Calculated properties

Ti3S2Te4 in P3m1, no. 156 (at 4 GPa) was studied in r2SCAN+rVV10, where its lattice constant a equals 3.572 Å, its lattice constant c equals 18.36 Å, its density equals 5.875 g/cm³, its mean distance to the nearest neighbour equals 2.583 Å, its shortest distance from Ti to its first shell of neighbours equals 2.396 Å and its longest distance from Ti to its first shell of neighbours equals 2.718 Å. Ni3RuLu2 in R-3m, no. 166 (-3.6% biaxial strain in the (10-10) plane) was studied in HSE, where its lowest optical phonon at the zone centre (negative if imaginary) equals 83.89 cm⁻¹. Within HSE, In3Y2La in P4/mmm, no. 123 (remark: doubtful: it includes the strain energy of another functional's geometry) is found to have an energy of formation of -0.62 eV per atom. Within GGA-PBEsol, B2 AlRh in Pm-3m, no. 221 (-3% biaxial strain in the (110) plane, other dimensions held) is found to have a density of states within about 0.2 eV of the Fermi level of 0.262 states/eV per atom, a mean Fermi velocity of 5.755 10⁵ m/s, an energy relative to the unstrained cell of 40.78 meV/atom and a mean in-plane stress, positive in tension of -18.03 GPa. Within r²SCAN, Ba2TiPtO6 in Fm-3m is found to have a Poisson's ratio (Hill average) of 0.269, a longitudinal speed of sound in a polycrystal of 6.271 km/s, a transverse speed of sound in a polycrystal of 3.523 km/s and an elastic Debye temperature of 497.1 K. AlAgS2 in P3m1, no. 156 (+1.12% shear strain between [0001] and [11-20]) was studied in DSH, where its calculated band gap equals 3.00 eV. In the lab, unstrained AlAgS2 (I-42d) shows a band gap of 3.19 eV (single crystal, 300 K, thermoreflectance). Within r²SCAN, Ti2SiGe in Pmmm, no. 47 is found to have a lowest optical phonon at the zone centre (negative if imaginary) of 90.05 cm⁻¹. Within r2SCAN+rVV10, Mn2FeCoHfZrSi4 in P2 is found to have a volume of 14.0 Å³ per atom.